{"compound": "CaTi2SnO6", "space_group": "Pmc21, no. 26", "method": "DFT (r2SCAN)", "ΔHf [eV per atom]": -2.9}
{"compound": "BaBiO2(NO3)", "space_group": "Cm", "method": "r²SCAN+rVV10", "total magnetic moment per atom [Bohr magnetons per atom]": 0.0}
{"compound": "CaSiF6", "space_group": "R-3, no. 148", "method": "r²SCAN+rVV10", "ΔHf [eV per atom]": -3.8, "experimental value": "CaSiF6 (tetragonal): formation enthalpy = -2824 kJ/mol, or -3.659 eV/atom (298.15 K)"}
{"compound": "CsZnTl4", "space_group": "Immm, no. 71", "method": "DFT (r2SCAN)", "total magnetic moment per atom [Bohr magnetons per atom]": 0.0}
{"compound": "Ta2NiSi2", "space_group": "C2/m", "system": "(20-1) surface, no spin", "method": "DFT (r2SCAN)", "surface energy per unit area [J m⁻²]": 2.3}
{"compound": "Bi2MoO4(TeO3)2", "space_group": "C2/c, no. 15", "system": "(100) surface", "method": "DFT (r2SCAN)", "non-dissociative H2 adsorption energy with the r2SCAN functional [eV]": -0.06}
{"compound": "Sr2Cu2CoO2Se2", "space_group": "I4/mmm, no. 139", "method": "hybrid DFT (HSE06)", "calculated direct gap Eg^dir [eV]": 2.32}
{"compound": "Ba4In2Te2Se5", "space_group": "P4/mbm, no. 127", "system": "neutral vacant Se site (Vac(Se))", "method": "DFT (r2SCAN)", "change in total supercell magnetisation on introducing a vacancy [Bohr magnetons]": 0.00}
{"compound": "CeCo2Si2", "space_group": "I4/mmm, no. 139", "method": "DFT (r2SCAN)", "volume per atom [Å³ per atom]": 15, "experimental value": "volume = 15.34 Å³/atom (diffraction)"}
{"compound": "FePdSb6", "space_group": "Pn-3, no. 201", "method": "hybrid DFT (HSE06)", "calculated electronic band gap [eV]": 0.0}
{"compound": "TaBe8Sn3Si4As16", "space_group": "I-4, no. 82", "method": "hybrid DFT (HSE06)", "calculated electronic band gap [eV]": 0.9}
{"compound": "Pb2Bi2Te4S", "space_group": "P-3m1", "method": "HSE06+D3", "ΔHf [eV per atom]": -0.4}
{"compound": "HfZrO4", "space_group": "P21/c, no. 14", "system": "O interstitial (O(i))", "method": "DFT (r2SCAN)", "E_bind (single O interstitial) [eV]": -1.33, "ΔV on adding one O atom [Å^3]": 2.4, "Δμ_tot of the cell upon incorporation of a single O atom [Bohr magnetons]": 0.00}
{"compound": "MgPdZn2", "space_group": "I4/mmm", "method": "DFT (r2SCAN)", "B0 [GPa]": 106}
{"compound": "MoFe2 Laves phase", "space_group": "P63/mmc, no. 194", "method": "DFT (r2SCAN)", "B0 [GPa]": 201}
{"compound": "AgBiTe", "space_group": "C2/m, no. 12", "method": "r²SCAN+rVV10", "modulus of rigidity [GPa]": 13, "Young's modulus [GPa]": 34}